Simulation summary

With WC, we obtain for CFSr in C2/m, monoclinic (ε_biax = -1.5% in the (001) plane) a volume of 16.9 Å³/atom.
Calculations on simple cubic bismuth in Pm-3m, cubic with SevenNet-0 (machine-learned potential) yield a volume of 35.3 Å³/atom. In experiments on Bi (R-3m), the volume is 35.38 Å³/atom (diffraction).
With PET-OMat-S+D3(BJ) (machine-learned potential), we obtain for chalcopyrite silver aluminum sulfide (ε_biax = +2% in the (100) plane) a volume of 21.0 Å³/atom. In experiments on unstrained AgAlS2 (I-42d), the volume is 20.80 Å³/atom (diffraction).
With SG4, we obtain for Pd3Si in Pm-3m, cubic a volume of 13.9 Å³/atom.
Calculations on C7H3F2N in P2_1/m, monoclinic with r2SCAN+D4 yield a volume of 11.4 Å³/atom. Experimentally, C7H3F2N (P21/m) has a volume of 11.80 Å³/atom (172 K, diffraction).
Calculations on Se8TaZr3 in C2/m, monoclinic with r2SCAN+rVV10 yield a volume of 25.2 Å³/atom.
With GGA-PBEsol, we obtain for RbCrI3 in C2/m (no spin) a volume of 33.1 Å³/atom. Experiment gives RbCrI3 (C2) a volume of 37.65 Å³/atom (diffraction).
With WC, we obtain for AlNiPb in F-43m, cubic a volume of 18.5 Å³/atom.